First-principles data

PtCu5 (P-3m1, #164) | PBEsol | formation energy: -0.03 eV per atom
Cu3Pt (Pm-3m, #221) | SCAN (remark: doubtful: it includes the strain energy of another functional's geometry) | formation energy: -0.18 eV per atom [lab value: formation enthalpy -43.2 kJ/mol]
rock salt HfC | PET-MAD-S 1.6 (machine-learned potential) | formation energy: -1.12 eV per atom [lab value: formation enthalpy -208 kJ/mol (fcc metal sublattice, 298 K)]
LaFe2Si2 (I4/mmm, #139) | LDA (remark: doubtful: it includes the strain energy of another functional's geometry) | formation energy: -0.70 eV per atom